crystal, symmetry, case, expt., functional, remark, result
Ti2FeNi3ZnSn, R3m, -, -, r2SCAN, -, net spin moment 0.0 μ_B/atom
Sc2GaTiO6, P31m, -, -, r2SCAN+U, -, mass per unit volume 4.56 g/cm^3; signed distance to the hull of all other phases (positive above) 79 meV atom⁻¹; DOS at EF 0.10 per eV per atom
Sr6CoRuSi, P21/m, -, -, r2SCAN, -, formation enthalpy -0.2 eV per atom
gamma-CsPbI3, Pnma, -, -, r2SCAN, -, r2SCAN electronic dielectric constant 4.98
VP, P63/mmc, -, "VP (hexagonal, P63/mmc): density 5 g/cm³ (theoretical density)", r2SCAN+rVV10, -, mass per unit volume 4.76 g/cm^3; cohesion energy 5.03 eV per atom; DOS at EF 0.569 per eV per atom
Cu6InO8, Fm-3m, -, -, r2SCAN+U, -, shear modulus 44 GPa; elastic modulus (E) 119 GPa
GeSb2S4, R-3m, -, -, r2SCAN+rVV10, -, net spin moment 0.0 μ_B/atom
Nb5VS8, Pbam, -, -, r2SCAN, -, net spin moment 0.0 μ_B/atom
Y2FeS5, P21/c, -, -, r2SCAN+rVV10, -, average volume per atom 20 A^3/atom
LiMnSi2B12, Pnma, -, -, r2SCAN, -, maximum local magnetic moment 3.61 μB; volume magnetization μ0M 0.33 T; abs(P(EF)) 82 %; FM stabilisation energy against the most favourable competing order 38 meV per magnetic atom
Cu3Sb2, P3, spin-paired calculation, -, r2SCAN+rVV10, -, mass per unit volume 7.63 g/cm^3; cohesion energy 3.52 eV per atom; DOS at EF 0.309 per eV per atom
BiMoS3, Amm2, -, -, r2SCAN+rVV10, -, formation enthalpy -0.7 eV per atom
Rb3VS4, I-43m, -, "Rb3VS4 (Pnma): volume 29.94 Å³/atom (153 K, diffraction)", r2SCAN+rVV10, -, average volume per atom 30 A^3/atom
MgMnFeS3, P4/nmm, -, -, r2SCAN+rVV10, -, formation enthalpy -0.9 eV per atom
SrCoMnN2, Cmcm, -, -, r2SCAN, -, mass per unit volume 5.50 g/cm^3; signed distance to the hull of all other phases (positive above) 211 meV atom⁻¹; cohesion energy 4.33 eV per atom; DOS at EF 0.24 per eV per atom
V2O(PO4), C2/c, -, -, PBE0, -, theoretical minimum direct band gap 2.90 eV; mass per unit volume 3.97 g/cm^3; signed distance to the hull of all other phases (positive above) -24 meV atom⁻¹
Bi4Fe2O9, R3, -, -, r2SCAN+rVV10, -, maximum local magnetic moment 3.59 μB; volume magnetization μ0M 0.00 T; FM stabilisation energy against the most favourable competing order -264 meV per magnetic atom
Rb10MoAs14O2S2I2, P1, -, -, r2SCAN, -, shear modulus 4 GPa; elastic modulus (E) 11 GPa
CeMnSe3, Pnma, -, -, r2SCAN, -, average volume per atom 24 A^3/atom
Rh3WO8, Immm, -, -, r2SCAN, -, bulk modulus B 253 GPa
Fe7Ta3O18, P312, (10-12) surface, -, r2SCAN, may be polar, γ_surf 1.1 J m-2
SrRu2S5, Pca21, -, -, r2SCAN, -, mass per unit volume 5.16 g/cm^3; signed distance to the hull of all other phases (positive above) 94 meV atom⁻¹; cohesion energy 4.69 eV per atom
Mg2HgCdTe4, R3m, -, -, "a photovoltaic cell's simulation (drift-diffusion, with HSE06's gap and AMSET on r2SCAN's bands)", -, PCE under the lamp 6.3 %; FF under lamp light 56 %; short-circuit current density Jsc normalized to lamp irradiance 434 mA/W; PV cell open circuit voltage under lamp irradiation 0.26 V
BaMnF6, R-3m, -, -, r2SCAN+U, -, energy gain ΔE of the spin-spiral (SS) state vs. the lowest collinear state 0.0 meV per magnetic atom; canting angle from collinear alignment of the spin spiral's closest spins that rotate relative to each other 0.00 degrees; twist rate of the spin spiral 0 ° per nm